At the r²SCAN level, chalcopyrite MgSnAs2 (#122) shows a crystallographic density Dx of 4.402 g/cm^3, an average nearest-neighbor distance ⟨dNN⟩ of 2.617 Å, a unit-cell edge length a of 6.087 Å, a cell parameter along the c axis of 11.93 Å and a ⟨dNN⟩ (Sn site, 4-fold coordination) of 2.619 Å.
According to revPBE, VWO5 (I4mm) has a density of states within about 0.2 eV of the Fermi energy of 0.333 states/eV per atom.
At the PBE+D3(BJ) level, Al2NP (Pmn21) shows a volume of 14.5 Å³/atom.
At the GGA-PBEsol level, MnTi2SnO6 (R3) shows a ΔEf of -2.38 eV per atom.
According to AM05, FePt (R-3m) has a volume of 13.5 Å³/atom. As measured, FePt (P4/mmm) has a volume of 13.80 Å³/atom (diffraction).
At the GGA-PBE level, PdCoO2 delafossite shows a unit-cell edge length a of 2.861 Å, a cell parameter along the c axis of 17.85 Å, a crystallographic density Dx of 7.769 g/cm^3, an average nearest-neighbor distance ⟨dNN⟩ of 1.937 Å, a smallest first-neighbour distance of palladium of 2.012 Å and a maximum distance from Pd to its first-shell neighbors of 2.012 Å. As measured, it has a = 2.831, c = 17.746 Å (delafossite 3R, hexagonal setting, powder X-ray diffraction).
According to GGA-PBEsol, Mg2TiGeO6 (#146) has an elastic-constant Debye temperature TD of 696.6 K.
According to GGA-PBE, ZrTi2Nb2N5 (#160) (shear strain of +1.5% between the [0001] and [1-100] directions) has a calculated bandgap energy of 0.00 eV.
According to GGA-PBEsol, SnSi5C3Ge3 (#156) has a volume of 15.2 Å³/atom.
According to r²SCAN, Y2ScInN4 (#12) (-1.2% strain applied along the [001] axis) has a calculated Eg (direct) of 1.771 eV.
According to HSE06@PBE, CaCd2As2 (#164) (-1.5% (0001) biaxial strain, out-of-plane dimension fixed) has a calculated Eg (direct) of 0.899 eV.
According to GGA-PBEsol, rhombohedral As has a volume of 20.9 Å³/atom. Experimentally, it has a volume of 21.30 Å³/atom (4 K, diffraction).
According to GGA-PBEsol, FeNi5 (#164) (remark: doubtful: it includes the strain energy of another functional's geometry) has a ΔEf of 0.10 eV per atom.
At the HSE06@PBE level, InGaAl2Sb4 (Pmm2) (at 3 GPa) shows a calculated Eg (direct) of 1.480 eV.
According to r²SCAN, Sr2MgCr2O7 (#113) has a magnetic moment per atom of 0.33 μB per atom.
According to GGA-PBEsol, Cd5ZnS5Se (P3m1) has a ΔEf of -0.62 eV per atom.